Simulation summary

Hg2PBr (R-3m) was studied in PBE, where its V/N equals 25.0 Å3/atom.
tetragonal KMgP (P4/nmm, no. 129) was studied in WC, where its V/N equals 24.5 Å3/atom.
orthorhombic BaTiO2S (Pmm2, no. 25) (-2.4% (010) biaxial strain) was studied in PBEsol, where its V/N equals 16.6 Å3/atom.
orthorhombic AlSb (Pmmn, no. 59) (+0.8% (100) biaxial strain) was studied in PBE, where its V/N equals 24.0 Å3/atom. As measured, unstrained AlSb (F-43m) has a volume of 28.86 Å³/atom (diffraction).
zinc blende CdSe (F-43m, no. 216) (uniaxial [110] strain of -1%) was studied in bond-order (force field), where its V/N equals 27.5 Å3/atom. As measured, unstrained CdSe (P63mc) has a volume of 28.05 Å³/atom (diffraction).
Within PET-MAD-S 1.6 (machine-learned potential), TiNbCo4 (F-43m) (+3% biaxial strain in the (110) plane) is found to have a V/N of 12.6 Å3/atom.
O3-NaCoO2 (R-3m, no. 166) (uniaxial [1-100] strain of +0.8%) was studied in r2SCAN, where its V/N equals 9.3 Å3/atom.
Within r2SCAN, cubic perovskite SrNbO3 (Pm-3m) is found to have a V/N of 13.5 Å3/atom. Experimentally, SrNbO3 (Pnma) has a volume of 13.07 Å³/atom (diffraction).
Within PET-OMat-S (machine-learned potential), orthorhombic CoNiB (Ima2, no. 46) (-1.6% (001) biaxial strain) is found to have a V/N of 8.5 Å3/atom.
cubic LuRu3C (Pm-3m, no. 221) (+1.2% (110) biaxial strain) was studied in SevenNet-0 (machine-learned potential), where its V/N equals 14.3 Å3/atom.
W2RhCo5 (Amm2) was studied in PET-OMat-S (machine-learned potential), where its V/N equals 12.1 Å3/atom.
monoclinic HfTa (C2/m, no. 12) was studied in MACE-MPA-0 (machine-learned potential), where its V/N equals 20.2 Å3/atom.
Within r2SCAN, hexagonal Ta4WN5 (P-6m2, no. 187) (uniaxial [0001] strain of +1%) is found to have a V/N of 10.8 Å3/atom.
rock salt ScN (Fm-3m, no. 225) (uniaxial [001] strain of +3%) was studied in MACE-MPA-0+D3(BJ) (machine-learned potential), where its V/N equals 11.4 Å3/atom. As measured, unstrained ScN (Fm-3m) has a volume of 10.94 Å³/atom (diffraction).
Within r2SCAN+D3(BJ), Ga4Se3S (P3m1) is found to have a V/N of 23.8 Å3/atom.
Within r2SCAN+rVV10, rhombohedral PdPtSe2 (R3m, no. 160) is found to have a V/N of 19.6 Å3/atom.
Within MACE-MPA-0 (machine-learned potential), rhombohedral Li2Cl3 (R-3c, no. 167) is found to have a V/N of 20.2 Å3/atom.
Fe3NiC (Pm-3m) was studied in PBEsol, where its V/N equals 10.1 Å3/atom.
Within PBEsol, rhombohedral Ge9Si5 (R3m, no. 160) (-1.6% (0001) biaxial strain) is found to have a V/N of 21.1 Å3/atom.
Within MACE-MPA-0 (machine-learned potential), orthorhombic TiCoCu2 (Pmmm, no. 47) (uniaxial [100] strain of +1.5%) is found to have a V/N of 12.8 Å3/atom.
orthorhombic ordered Hf0.5Zr0.5As2 (Pmn21, no. 31) (-3% (100) biaxial strain) was studied in revPBE, where its V/N equals 19.2 Å3/atom.
Within PET-MAD-S 1.6 (machine-learned potential), cubic BaZrO3 (Pm-3m) is found to have a V/N of 14.8 Å3/atom. In experiments on it, the volume is 14.73 Å³/atom (diffraction).
Within AM05, MgCd4O5 (R3m) is found to have a V/N of 15.5 Å3/atom.
Within optB88-vdW, SrSnBr4 (P4/nmm) (at 1 GPa) is found to have a V/N of 29.5 Å3/atom.
Within PET-OMat-S (machine-learned potential), orthorhombic Mo2CoNi (Pmmm, no. 47) is found to have a V/N of 13.0 Å3/atom.
Within PBE, tetragonal Pb (I41/amd, no. 141) is found to have a V/N of 33.7 Å3/atom. In experiments on Pb (Fm-3m), the volume is 30.32 Å³/atom (diffraction).
Within PBEsol, rhombohedral ordered In0.25Ga0.5Al0.25As (R3m, no. 160) is found to have a V/N of 24.1 Å3/atom.
tetragonal Ba2RuTaO6 (P4/mmm, no. 123) (+2.4% (001) biaxial strain) was studied in PBEsol, where its V/N equals 13.7 Å3/atom.
Within MACE-MPA-0 (machine-learned potential), TiTaO4 (Cmc21) (at 5 GPa) is found to have a V/N of 11.5 Å3/atom.
hexagonal PtAl (P-6m2, no. 187) was studied in PBE, where its V/N equals 15.3 Å3/atom.
Within GFN1-xTB (tight binding), tetragonal InPb4Te5 (I4/mmm, no. 139) (uniaxial [100] strain of -3%) is found to have a V/N of 29.1 Å3/atom.
Within r2SCAN, cubic Al4PN3 (P-43m, no. 215) is found to have a V/N of 12.6 Å3/atom.